Simulation summary

1. YAgSTe (Pmm2), -1% biaxial strain in the (001) plane: DFT (LDA) volume per atom 23.6 A^3/atom
2. HfNbTiN₃ (Imm2, orthorhombic), on the lattice of HfZrTiN3: DFT-PBEsol DOS within ~0.2 eV of EF 0.383 states/eV per atom
3. Ag2GeWSe6 (R3): PET-OMat-S (machine-learned potential) volume per atom 23.8 A^3/atom
4. SbVO₄ (P6̄m2, hexagonal): PBE+D3(BJ) magnetization M 0.08 Bohr magnetons per atom
5. Li₂ClI (R3̄m, rhombohedral), -1.2% biaxial strain in the (10-10) plane: GW (G₀W₀@PBE) calculated Eg 5.21 eV
6. MoSiC₂ (P6₃mc, hexagonal), +1% biaxial strain in the (10-10) plane: AM05 DOS within ~0.2 eV of EF 0.357 states/eV per atom
7. GaAl₃P₂Sb₂ (P4̄m2, tetragonal): DFT-PBE orientationally averaged effective hole mass (harmonic average) 0.197 m₀, Hill shear modulus 36.07 GPa, polycrystalline Young's modulus (Hill) 90.75 GPa, elastic stiffness constant C11 119.7 GPa, elastic stiffness constant C12 25.33 GPa
8. FeCo₃PtNi₃ (P4̄m2, tetragonal): MACE-MPA-0 (machine-learned potential) elastic stiffness constant C44 134.4 GPa, Hill-averaged Poisson ratio 0.288, aggregate compressional wave velocity VP 5.619 km/s, transverse acoustic velocity vT in polycrystalline form 3.066 km/s, Debye temperature derived from elastic moduli 447.8 K
9. AlBN₂ (P3m1, trigonal), +1.5% biaxial strain in the (0001) plane: PET-OMat-S (machine-learned potential) total energy per atom referenced to zero strain 6.581 meV atom⁻¹, avg. in-plane stress (+ = tension) 8.162 GPa
10. h-boron nitride (P6₃/mmc, hexagonal), at 3 GPa: DFT (LDA) (remark: doubtful) orientationally averaged effective hole mass (harmonic average) 0.838 m₀
11. In₄GeO₈ (C2/m, monoclinic): DFT-PBE electron band mass 0.21 m₀
12. RuCu₉Al₂ (P3̄m1, trigonal), at 2.5 GPa: DFT (LDA) calculated Eg 0.00 eV
13. In3AlN3As (P3m1): DFT-PBE (remark: doubtful: it includes the strain energy of another functional's geometry) ΔHf -0.15 eV/atom
14. HfTi₃O₈ (Pm, monoclinic), -1% biaxial strain in the (001) plane: DFT-PBEsol volume per atom 17.3 A^3/atom
15. In₂Al₅BN₈ (P3m1, trigonal), at 4.5 GPa: HSE06@PBE calculated Eg 2.13 eV
16. NbSeF₂ (P4/mmm, tetragonal): DFT-PBE elastic stiffness constant C13 18.57 GPa, elastic stiffness constant C33 281.6 GPa, elastic stiffness constant C44 25.11 GPa, Hill-averaged Poisson ratio 0.310, aggregate compressional wave velocity VP 5.922 km/s, transverse acoustic velocity vT in polycrystalline form 3.108 km/s
17. TaCo2 (I4/mmm), at 9 GPa: DFT-PBE magnetization M 0.57 Bohr magnetons per atom
18. HfZrSe4, sheet, +3% biaxial strain in its plane: rSCAN (remark: doubtful) electron band mass 0.39 m₀
19. GaAlSb₂ (Cm, monoclinic), +3.6% uniaxial strain along [100]: DFT-PBEsol a 14.92 Å, unit-cell edge length b 4.327 Å, c-axis length 14.92 Å, density 4.779 g/cm3, average nearest-neighbor distance ⟨dNN⟩ 2.664 Å, minimum first-shell coordination distance d_min of Ga 2.657 Å
20. SrCaSn₂O₆ (I4̄2m, tetragonal): LAK electron band mass 0.32 m₀
21. rocksalt titanium nitride, at 3 GPa: DFT-PBE volume per atom 9.5 A^3/atom; vs experiment: TiN (Fm-3m) at ambient pressure: volume 9.51 Å³/atom (diffraction)
22. Mg3Cr2O7 (Cmcm): PBE+U a 17.84 Å, unit-cell edge length b 5.128 Å, c-axis length 5.406 Å
23. PbSn4S5 (I4/mmm), -2% uniaxial strain along [110]: MACE-MPA-0 (machine-learned potential) volume per atom 25.2 A^3/atom
24. Cd₂SSe (P3m1, trigonal), P3m1 order with 25% unlike pairs: PBE0@PBE calculated Eg 2.28 eV